Computed values

Calculations on Rh₄Cd₃Pb (No. 229) with GGA-PBEsol yield a density of 12.17 g/cm³ and a states at Fermi level of 0.43 per eV per atom.
With rev-vdW-DF2, we obtain for NH₄Cl (No. 129) a volume of 9.7 Å³ per atom.
Calculations on the (100) surface of FrNb3O8 (P21/m) with r²SCAN yield a surface energy of 0.12 J/m².
With r2SCAN+rVV10, we obtain for Y₃Au₃Sb₄ (No. 220) a net magnetic moment of 0.00 μB per atom.
With HSE, we obtain for SOF₂ (No. 31) a calculated band gap of 6.70 eV.
Calculations on Cs5Ta4ReOF28 (P1) with r2SCAN+rVV10 yield a volume of 17.6 Å³ per atom.
With r²SCAN, we obtain for Gd₂TiO₅ (No. 62) a shear modulus of 66 GPa and a Young's modulus of 172 GPa.
With G0W0@r2SCAN, we obtain for KHgZnF₆ (No. 216) a narrowing of the bands at the Fermi level by G0W0 from r2SCAN of -1 %, an occupied bandwidth by G0W0 from r2SCAN of 6.56 eV and a quasiparticle weight Z at the Fermi level by G0W0 from r2SCAN of 0.51.
With r²SCAN, we obtain for Rh₂WO₆ (No. 162) a formation energy of -1.47 eV per atom.
Calculations on AlV3O6F2 (Pmmn) with r2SCAN+U yield a volume of 10.0 Å³ per atom.
With r2SCAN+rVV10, we obtain for the (120) facet of PdO₂ (No. 60) a surface energy of 1.81 J/m².
With r2SCAN+rVV10, we obtain for the (210) facet of Cs₂RuOs(CN)₆ (No. 225) (remark: may be polar) a surface energy of 0.97 J/m².
With r²SCAN, we obtain for the (211) facet of Ge₃Si (No. 122) (remark: may be polar) a surface energy of 1.28 J/m².
With r²SCAN, we obtain for the (100) facet of ZnBe₂Te₃ (No. 44) a surface energy of 0.39 J/m².
With r²SCAN, we obtain for the (201) facet of La₃Ti₂Ge₄N₁₁ (No. 75) (remark: may be polar) a surface energy of 1.57 J/m².
Calculations on the (110) facet of CaCo₄ (No. 139) with r²SCAN yield a work function of 4.00 eV.
With r2SCAN+U, we obtain for CsMnCrF7 (C2) (anion: F) an energy of hydrolysis to HF of 0.24 eV per H₂O.
Calculations on BaCdZnP2 (P3m1) with r²SCAN yield a net magnetic moment of 0.00 μB per atom.
Calculations on La₃SbO₃ (No. 69) with r²SCAN yield a net magnetic moment of 0.00 μB per atom.
With PET-MAD, harmonic, on a structure that the potential relaxed and DFT didn't, we obtain for K₃Pb₅ThF₁₇ (No. 6) (element: F) a lowest optical phonon at Γ (negative if imaginary) by a learned potential of -25 cm⁻¹, a highest phonon at Γ without the LO shift by a learned potential of 455 cm⁻¹, a lowest phonon among the waves that double the cell (negative if imaginary) by a learned potential of -24 cm⁻¹ and a most imaginary phonon (negative, or 0 if there is none) by a learned potential of -25 cm⁻¹.
Calculations on the (110) facet of WP (No. 109) with r²SCAN yield a surface energy of 1.83 J/m².
With r²SCAN, we obtain for the (100) facet of CaPd₄As₂ (No. 136) a work function of 3.32 eV.
Calculations on NiPdO₃ (No. 161) with r2SCAN+U yield a lead of parallel spins over the best other order of -32 meV per magnetic atom.
Calculations on Li2CrO3 (C2/c) with r2SCAN+U yield a density of 3.19 g/cm³ and an energy above competing phases of 3 meV/atom.
Calculations on MgHf₃N (No. 63) with r²SCAN yield a bulk modulus of 123 GPa.
Calculations on GdYO₃ (No. 148) with r²SCAN yield a largest atomic moment of 6.84 μB, a magnetisation of 0.00 T and a lead of parallel spins over the best other order of -2.9 meV per magnetic atom.
With r2SCAN+U, we obtain for the (221) facet of Ba₂NiTeO₆ (No. 225) a surface energy of 1.10 J/m².
Calculations on V₂Ga₅ (No. 127) with r²SCAN yield a formation energy of -0.30 eV per atom. In the lab, it shows a formation enthalpy of -116 kJ/mol (powder, 298 K, direct synthesis calorimetry).
With r²SCAN, we obtain for Be₂ScTaO₆ (No. 148) a share of the positive part of the expansion at 300 K that modes with a negative Grüneisen parameter cancel, by r2SCAN of 1 % and a mean linear thermal expansion at 300 K in the full quasi-harmonic approximation by r2SCAN of 3.7 10⁻⁶/K.
With r²SCAN, we obtain for Li₄Be₃B₃ (No. 229) a shear modulus of 44 GPa and a Young's modulus of 112 GPa.
Calculations on GeTe (No. 186) with r2SCAN+rVV10 yield a calculated least direct gap of 1.42 eV.
With r2SCAN+rVV10, we obtain for GaSbSe₃ (No. 160) a volume of 26.4 Å³ per atom.